compound, space group, theory, volume per atom [Å³ per atom], experimental value
RbCuO2, Cmcm, PET-OMAD-S (machine-learned potential), 19.2, volume 19.50 Å³/atom (diffraction)
Cu5In, P-62m, AM05, 12.8, -